Calculated properties

compound, symmetry, case, functional, remark, calculated E_gap [eV], observed
Au3Ag3In2, P3m1, "(11-20) surface, 7.4 Å film", HISS, -, 0.00, -
Ga5NP3As, R3m, -, HSE06, -, 0.00, -
Ba2Ca7, P-31m, -, HSE06, -, 0.00, -
Ba2TiMnSe6, P-3m1, "(10-10) face, slab thickness = 18.0 Å", r2SCAN, not the ground state, 0.00, -
SrCd2PbTe4, P2/m, -, HSE06, -, 0.41, -
Rb2Li4Br5Cl, C2, -, HISS+SOC, -, 5.86, -
YZrZn2, P4/mmm, -, HISS, -, 0.00, -
Mg3ZnPt6Si2, R3m, -, rev-vdW-DF2, -, 0.00, -
PtSbSe, P213, -, HSE06, -, 0.00, -
FeAgO4, I41/a, -, AM05, -, 0.00, -
V2Sn3Se10, C2/m, -, HSE12s, -, 0.00, -
NbMo4, I4/m, "(100) face, slab thickness = 3.5 Å", HISS, -, 0.00, -
Fe2Zr3Si4, -, "(010) film, about 8 Å thick (on the ordered crystal's own axes)", HISS, -, 0.00, -
Ta3Mo, Pmma, "(100) face, slab thickness = 4.6 Å", optPBE-vdW, -, 0.00, -
BaWO4, P21/m, "(001) surface, 21.8 Å film", PBEsol, -, 2.48, -
Sc3Pt2Sn3, P-62m, "(10-10) face, slab thickness = 19.3 Å", HSE06, -, 0.00, -
ThOI2, R3m, -, HSE06+D3(BJ), -, 2.40, -
Pd2Au3In8, Cmmm, -, LDA, -, 0.00, -
ScZr4N4, I4/m, "(001) face, slab thickness = 4.5 Å", HSE06, -, 0.00, -
MgCuP, P-62m, "(10-10) face, slab thickness = 5.4 Å", BEEF-vdW, -, 0.00, -
Sc5SiSe4, I4/m, -, HSE12s, -, 0.00, -
SrMgTiPt2, I-4m2, "(100) face, slab thickness = 8.5 Å", r2SCAN+SOC, -, 0.00, -
BaAu2Ga2, I4/mmm, "(100) face, slab thickness = 9.1 Å", MGGAC, -, 0.00, -
V, Pm-3n, "(001) surface, 11.2 Å film", r2SCAN, -, 0.00, "bulk V (Im-3m): band gap = 0 eV (a metal, no gap)"